How well do first-principles methods describe C6H7N3 (P21/c)?

Volume. Calculations give 9.63 Å³/atom with r²SCAN+rVV10. Experiment gives 10.56 Å³/atom (293 K, diffraction) and 9.64 Å³/atom (173 K, diffraction).